The (100) surface of CdZnSe2 in Pmn21 (4.1 Å film) was studied in r2SCAN, where its calculated energy band gap equals 2.79 eV. In experiments on bulk CdZnSe2 (alloy, F-43m), the band gap is 2.1 eV (experimental value quoted from Adachi's 2009 compilation).